DFT results

Compound & Symmetry & System & experimental value & Method & Remark & Result \\
\hline
KTe$_{3}$ & #63 & - & - & rev-vdW-DF2 & - & atomic volume 37 Å³ per atom \\
La2GeI2 & R-3m & - & - & optB86b-vdW & - & density ρ 5.43 g cm⁻³; formation energy with respect to competing phases -9 meV atom⁻¹ \\
SrMgMn$_{2}$Ge$_{2}$ & #129 & - & - & a study of an altermagnet's splitting in HSE06 (with r2SCAN's k-mesh correction) & from a coarse k-mesh & HSE06 mean altermagnetic band splitting 0.101 eV \\
Fe$_{2}$O$_{3}$ & #141 & - & Fe2O3 (hematite (corundum type), R-3c): band gap = 2.0 eV (literature experiment) & r2SCAN+U & - & calculated electronic band gap 1.3 eV \\
Ba3GeCl2 & Pnma & - & - & HSEsol & - & net spin moment 0.0 Bohr magnetons per atom \\
CsFeTe$_{2}$ & #119 & - & - & r2SCAN+rVV10 & - & formation energy -0.6 eV/atom \\
NaAg$_{2}$FeF$_{6}$ & #225 & - & - & r2SCAN+U & - & maximum magnetic moment on an individual atom 4.08 μ_B; saturation magnetic polarisation J$_{s}$ 0.00 T; energy by which FM order is favored over the best competing order -1 meV per magnetic atom \\
CsCuMnS$_{2}$ & #119 & - & - & DFT (PBE) & - & formation energy -0.8 eV/atom \\
Ba2CrO3 & Immm & - & - & DFT (r2SCAN) & - & atomic volume 17 Å³ per atom \\
Ba$_{2}$(BO$_{3}$)(NO$_{3}$) & #59 & compare: mixture & - & LDA against the same mixture & - & energy above the competing phase assemblage in the local-density approximation 35 meV atom⁻¹ \\
L12 Pd3Sn & Pm-3m & - & - & DFT (r2SCAN) & - & net spin moment 0.0 Bohr magnetons per atom \\
MnNbI$_{5}$ & #40 & - & - & r2SCAN+U & - & calculated electronic band gap 0.4 eV \\
GdWO$_{4}$Br & #12 & - & - & r2SCAN+rVV10 & - & formation energy -2.7 eV/atom \\
CoFeF6 & P-1 & - & - & r2SCAN+U & - & calculated electronic band gap 2.0 eV \\
Na$_{2}$In$_{2}$SnS$_{6}$ & #122 & - & - & r2SCAN+rVV10 & - & net spin moment 0.0 Bohr magnetons per atom \\
K2Si5S11 & P1 & - & - & r2SCAN+rVV10 & - & calculated electronic band gap 2.4 eV \\
PdBr$_{2}$ & #12 & - & PdBr2 (P21/c): density = 5.17 g/cm³ (289 K), cohesive energy = 2.47 eV per atom (heats of formation) & DFT (r2SCAN) & - & density ρ 5.02 g cm⁻³; formation energy with respect to competing phases 27 meV atom⁻¹; cohesive energy E$_{c}$ 2.66 eV/atom \\
CsAg$_{2}$Sb$_{2}$ & #139 & - & - & r2SCAN+rVV10 & - & density ρ 6.58 g cm⁻³; formation energy with respect to competing phases 170 meV atom⁻¹; cohesive energy E$_{c}$ 2.64 eV/atom; DOS(E$_{F}$) 0.35 per eV per atom \\
Rb$_{2}$NaGaAs$_{2}$ & #49 & - & - & DD-r2SCANH with spin-orbit coupling & - & offset of the lowest direct gap above the band gap computed with DD-r²SCANH 0.09 eV \\
RbLiSb2O6 & P-31m & - & - & DFT (r2SCAN) & - & density ρ 4.47 g cm⁻³; formation energy with respect to competing phases -13 meV atom⁻¹; cohesive energy E$_{c}$ 4.26 eV/atom \\
CsCrCl3 & Cmcm & - & - & r2SCAN+U+rVV10 & - & calculated minimum direct energy gap 1.31 eV \\
Si$_{2}$I$_{3}$Br$_{2}$ & #2 & - & - & r2SCAN+D4 & - & calculated minimum direct energy gap 2.59 eV \\
CaB$_{6}$O$_{10}$ & #1 & - & CaB6O10 (P21/c): density = 2.546 g/cm³ (single crystal, X-ray density, X-ray diffraction) & DFT (r2SCAN) & - & density ρ 3.37 g cm⁻³; formation energy with respect to competing phases 103 meV atom⁻¹; cohesive energy E$_{c}$ 6.61 eV/atom \\
BiOBr & #62 & - & BiOBr (P4/nmm): volume = 20.64 Å³/atom (diffraction) & DFT (PBE) & - & atomic volume 23 Å³ per atom \\
YCoRu$_{3}$B$_{4}$ & #11 & - & - & DFT (r2SCAN) & - & modulus of rigidity 126 GPa; Young's modulus 324 GPa \\
δ-AuSn & - & - & density = 11.74 g/cm³ (δ, NiAs type) & r2SCAN+rVV10 & - & density ρ 11.59 g cm⁻³; cohesive energy E$_{c}$ 3.78 eV/atom; DOS(E$_{F}$) 0.32 per eV per atom \\
Ra11VO13 & P4/mmm & - & - & r2SCAN+U & - & calculated minimum direct energy gap 1.24 eV \\
PbAuO2 & P-1 & - & - & DFT (r2SCAN) & - & density ρ 10.45 g cm⁻³; cohesive energy E$_{c}$ 3.70 eV/atom \\
KAu3S2 & R-3m & - & - & HSEsol & - & atomic volume 32 Å³ per atom \\
SrZrO$_{3}$ & #167 & - & - & DFT (r2SCAN) & - & net spin moment 0.0 Bohr magnetons per atom \\
Li$_{2}$IrF$_{6}$ & #162 & - & - & DFT (r2SCAN) & - & formation energy -2.4 eV/atom \\
RbBiF$_{6}$ & #132 & - & - & PBE0 & - & formation energy -2.3 eV/atom \\